Calculated properties

According to SCAN, antifluorite dimagnesium germanide (Fm-3m, cubic) has a cell length a of 6.342 Å. In the lab, Mg2Ge (Fm-3m) shows a = 6.391 Å (fluorite or antifluorite).
At the optB88-vdW level, K₂AgVS₄ (Fddd, orthorhombic) shows a cell length a of 5.800 Å, a cell length b of 12.823 Å and a c-axis lattice parameter of 21.977 Å. Experimentally, K2AgVS4 (Fddd) has a = 5.807, b = 12.939, c = 22.296 Å (diffraction, on the paper's own axes).
According to rVV10, iron thiophosphate (FePS₃) (C2/m, monoclinic) has a cell length a of 6.037 Å, a cell length b of 10.161 Å, a c-axis lattice parameter of 6.688 Å and a β of 106.71 degrees. Experimentally, FePS3 (C2/m) has a = 5.947, b = 10.3, c = 6.722 Å (monoclinic C2/m layered, diffraction, on the paper's own axes).
At the revTPSS level, CsYZnSe₃ (Cmcm, orthorhombic) shows a cell length a of 4.141 Å, a cell length b of 16.115 Å and a c-axis lattice parameter of 10.914 Å. In the lab, CsYZnSe3 (Cmcm) shows a = 4.141, b = 15.815, c = 10.928 Å (153 K, diffraction, on the paper's own axes).
According to HSEsol, CaTiSiO5 (C2/c) has a cell length a of 6.531 Å, a cell length b of 8.624 Å, a c-axis lattice parameter of 6.986 Å and a β of 113.88 degrees.
According to r2SCAN+rVV10, vacancy-ordered double perovskite rubidium hexabromostannate(IV) has a cell length a of 10.588 Å. In the lab, it shows a = 10.678 Å (powder X-ray diffraction).
According to optB86b-vdW, Y₅Sn₃ (P6₃/mcm, hexagonal) has a cell length a of 8.904 Å and a c-axis lattice parameter of 6.516 Å. In the lab, it shows a = 8.902, c = 6.536 Å (precipitate in Ti alloy).
According to rev-vdW-DF2, hexagonal perovskite Ba₅Nb₄O₁₅ has a cell length a of 5.805 Å and a c-axis lattice parameter of 11.797 Å. When it is measured, a = 5.79, c = 11.75 Å (Ba5Ta4O15 type).
At the MS2 level, cubic GaMo₄S₈ shows a cell length a of 9.769 Å. Experimentally, GaMo4S8 (F-43m) has a = 9.74 Å (diffraction).
At the B3LYP level, dipotassium disilicate (K₂Si₂O₅) (Cc, monoclinic) (remark: it relaxed far from the starting structure) shows a cell length a of 16.865 Å, a cell length b of 11.389 Å, a c-axis lattice parameter of 10.112 Å and a β of 116.88 degrees.
According to optB86b-vdW, Hg3AsS4Br (P63mc) has a cell length a of 7.516 Å and a c-axis lattice parameter of 9.261 Å. In the lab, it shows a = 7.43, c = 9.364 Å (hexagonal).
At the RPBE level, zincospiroffite (Zn₂Te₃O₈) (remark: it relaxed far from the starting structure) shows a cell length a of 14.840 Å, a cell length b of 5.188 Å, a c-axis lattice parameter of 13.360 Å and a β of 100.73 degrees. Experimentally, it has a = 12.673 Å (powder X-ray diffraction, on the paper's own axes).
According to optB88-vdW, hexagonal perovskite Ba₅Ta₄O₁₅ has a cell length a of 5.818 Å and a c-axis lattice parameter of 11.866 Å. In experiments on it, a = 5.776, c = 11.82 Å (5H).
According to vdW-DF3-opt2, zinc-blende indium(III) antimonide (F-43m, cubic) has a cell length a of 6.573 Å. When it is measured, a = 6.48 Å (cubic).
At the DFT-HSE06 level, bismuth selenide iodide (BiSeI) (Pnma, orthorhombic) (remark: it relaxed far from the starting structure) shows a cell length a of 8.789 Å, a cell length b of 4.227 Å and a c-axis lattice parameter of 11.794 Å. When it is measured, a = 8.697, b = 4.221, c = 10.574 Å (293 K, diffraction, on the paper's own axes).
According to AM05, sulvanite-type copper niobium selenide has a cell length a of 5.624 Å. In the lab, it shows a = 5.654 Å (powder).